Simulation summary

Calculations on Ti3MoGe2 [P4/mmm, #123] with r2SCAN yield a cell volume per atom of 15.7 Å³/atom. Calculations on HgSn2Se2Te [P3m1, #156] with PET-OMAD-S (machine-learned potential) yield a cell volume per atom of 26.4 Å³/atom. Calculations on Au2AgZn [P4/mmm, #123] (at 9 GPa) with BLYP (remark: doubtful: it relaxed to a cell whose proportions differ from the given one's by over 8%) yield a cell volume per atom of 16.9 Å³/atom. With PBEsol, we obtain for Ba2OsInO6 [Fm-3m, #225] (remark: not the ground state) a cell volume per atom of 13.8 Å³/atom. With Stillinger-Weber (force field), we obtain for Cd5S3Se2 [R3m, #160] a cell volume per atom of 25.9 Å³/atom. Calculations on Sn2SeS3 [R-3m, #166] (-2.4% biaxial strain in the (0001) plane) with MACE-MPA-0 (machine-learned potential) yield a cell volume per atom of 23.9 Å³/atom. With PBEsol, we obtain for NbVN2 [Imm2] (-1.2% uniaxial strain along [001]) a cell volume per atom of 9.5 Å³/atom. With PET-OMat-S (machine-learned potential), we obtain for RbScGeBr6 [P312, #149] a cell volume per atom of 38.0 Å³/atom. Calculations on V3Ag2 [I4/mmm] with HSE06 yield a cell volume per atom of 15.0 Å³/atom. With MACE-MPA-0 (machine-learned potential), we obtain for scandium oxysulfide (Sc2O2S) [P-3m1, #164] a cell volume per atom of 13.8 Å³/atom. Experimentally, Sc2O2S (P63/mmc) has a volume of 13.43 Å³/atom (diffraction). With r2SCAN, we obtain for Al4PAs2Sb [R3m] a cell volume per atom of 23.8 Å³/atom. With WC, we obtain for CaHfGa [P4/nmm, #129] a cell volume per atom of 24.5 Å³/atom. Calculations on YScSn [P4/nmm, #129] with SCAN yield a cell volume per atom of 26.1 Å³/atom. With optPBE-vdW, we obtain for tetrataenite (NiFe) (+3% uniaxial strain along [100]) a cell volume per atom of 11.6 Å³/atom. Experiment gives unstrained NiFe (P4/mmm) a volume of 11.49 Å³/atom (diffraction). With MACE-MPA-0 (machine-learned potential), we obtain for Mg2CdHgSe4 [Pm, #6] a cell volume per atom of 30.2 Å³/atom. With PBE0-1/3, we obtain for SrB2ZrS3O3 [P1, #1] a cell volume per atom of 16.6 Å³/atom. With PBEsol, we obtain for Co5Al4Ge [P4/mmm, #123] (-0.5% uniaxial strain along [001]) a cell volume per atom of 11.3 Å³/atom. Calculations on ZrSnTe [P4/nmm, #129] with PBEsol yield a cell volume per atom of 23.7 Å³/atom. With PET-MAD-S 1.6 (machine-learned potential), we obtain for K2GeBr4 [C2/m, #12] (+0.5% biaxial strain in the (001) plane) a cell volume per atom of 32.0 Å³/atom. Calculations on CsCdTlCl6 [P312] (-0.75% biaxial strain in the (0001) plane) with rev-vdW-DF2 yield a cell volume per atom of 34.7 Å³/atom. Calculations on LuSnO2 [C2/m] with SevenNet-l3i5 (machine-learned potential) yield a cell volume per atom of 16.5 Å³/atom. Calculations on stibnite-type bismuth sulfide (-2.4% uniaxial strain along [001]) with PET-OMat-S+D3(BJ) (machine-learned potential) yield a cell volume per atom of 23.9 Å³/atom. Experiment gives unstrained Bi2S3 (Pnma) a volume of 25.35 Å³/atom (diffraction). With PBEsol, we obtain for RuIr3 [Pm-3m] a cell volume per atom of 13.9 Å³/atom. With PBEsol, we obtain for La2PtCuZn4 [Amm2, #38] a cell volume per atom of 18.8 Å³/atom.